When tetragonal CoMnGe (space group I4mm) is calculated with HISS (remark: doubtful: it relaxed to a cell whose proportions differ from the given one's by over 8%), the C13 is 81.27 GPa, the C33 is 127.9 GPa, the C44 is 73.52 GPa, the largest on-site spin moment is 4.238 Bohr magnetons, the VRH Poisson's ratio is 0.287 and the v_L (polycrystal) is 4.885 km/s. As measured, CoMnGe (hexagonal Ni2In-type, P63/mmc) has an ordered moment of 2.4 μB (for Mn, NMR). We ran DFT-PBEsol on cubic Ag3Cr (space group Pm-3m) and found that its near-Fermi-level density of states (DOS, window half-width ≈ 0.2 eV) is 0.347 states/eV per atom, its Fermi-surface average of v_F is 7.096 10⁵ m/s, its spin polarization P close to the Fermi level is -21.34 % and its largest on-site spin moment is 3.784 Bohr magnetons.